Calculated properties

When B11 TiAu [P4/nmm, No. 129] is calculated with PBE, the near-Fermi-level density of states (DOS, window half-width ≈ 0.2 eV) is 0.523 states/eV per atom and the average vF is 3.978 10⁵ m/s.
We ran PBEsol on fluorite-type VH2 and found that its elastic stiffness coefficient c44 is 101.2 GPa, its ν (Hill average) is 0.283, its longitudinal sound velocity vl (polycrystalline) is 8.103 km s⁻¹, its S-wave velocity of the polycrystalline material is 4.457 km s⁻¹ and its ΘD (elastic) is 813.0 K.
When β-LiAl [Fd-3m, No. 227] (+1.5% uniaxial strain along [111]) is calculated with PET-OMat-S (machine-learned potential), the atomic volume is 16.1 Å^3/atom.
When In3P2As [I-4m2, No. 119] is calculated with HSE06, the theoretical smallest valence-to-conduction band gap at the same k-point is 1.094 eV.
We ran r²SCAN on the indium scandium aluminum nitride InScAl2N4 [R-3m, No. 166] and found that its theoretical electronic band gap is 2.00 eV.
We ran r²SCAN on Li8Te3O [Pm-3m, No. 221] and found that its electron effective mass is 0.40 mₑ.
When the iron antimonide FeSb [P63/mmc, No. 194] is calculated with PBE (remark: not the ground state), the atomic volume is 17.6 Å^3/atom.
When rock-salt ScAs [Fm-3m] (-1.2% biaxial strain in the (001) plane) is calculated with PBEsol (remark: without LO-TO splitting), the highest optical phonon frequency at Γ is 266 cm^-1.
When the lanthanum aluminum germanide LaAlGe [I41md, No. 109] (at 1.5 GPa) is calculated with PET-OMat-S (machine-learned potential), the atomic volume is 23.2 Å^3/atom. When LaAlGe (I41md) at ambient pressure is measured, the volume is 23.23 Å³/atom (diffraction).
When TiP-type ZrAs [P63/mmc, No. 194] (+2% biaxial strain in the (0001) plane) is calculated with WC, the near-Fermi-level density of states (DOS, window half-width ≈ 0.2 eV) is 0.336 states/eV per atom, the strain energy is 8.796 meV/atom and the average in-plane stress (tensile positive) is 3.470 GPa.
When SrZn2As2 [P-3m1] is calculated with PBEsol, the min. optical phonon freq. at Γ (imag. as negative) is 58.36 cm^-1, the direction-averaged lattice contribution to the thermal conductivity at 300 K is 5.027 W/m·K, the lattice thermal conductivity perpendicular to the c axis at 300 K is 6.010 W/m·K, the lattice contribution to the c-axis thermal conductivity at 300 K is 3.062 W/m·K and the average κL at 300 K (isotopically pure) is 5.070 W/m·K.
When rock-salt SrS (+0.75% biaxial strain in the (001) plane) is calculated with PBE+D3(BJ), the atomic volume is 27.2 Å^3/atom. When unstrained SrS (Fm-3m) is measured, the volume is 27.26 Å³/atom (diffraction).
When Li [Fm-3m] (+3.6% biaxial strain in the (110) plane) is calculated with r²SCAN, the electron-phonon resistivity at 300 K is 8.3 μΩ-cm. Experimentally, unstrained Li (Im-3m) has a resistivity of 9.26 μΩ cm (given as conductivity).
When YScAl2N4 [P4mm] is calculated with GW (G0W0@PBE), the theoretical electronic band gap is 1.02 eV.
When dolomite CaMgC2O6 [R-3] is calculated with PBEsol, the GH is 45.93 GPa, the Young's modulus (Voigt–Reuss–Hill average) is 118.9 GPa, the highest Γ-point phonon frequency of the simulation cell is 1441 cm^-1, the E_mix (ref. CaCO3 and MgCO3, both R-3c) is -4.451 meV/atom, the ν (Hill average) is 0.295 and the longitudinal sound velocity vl (polycrystalline) is 7.398 km s⁻¹. Measurements on CaMgC2O6 (R-3) find a shear modulus of 45.72 GPa (trigonal, 298 K, Hill average of single-crystal stiffnesses, ultrasonic pulse), a Young's modulus of 116.6 GPa (dolomite), a Poisson's ratio of 0.292 (trigonal, 298 K, Hill average of single-crystal stiffnesses, ultrasonic pulse) and a longitudinal speed of sound of 7.34 km/s (dolomite, isotropic polycrystalline average).
When CsCl-type RuSi is calculated with PBEsol, the atomic volume is 12.3 Å^3/atom.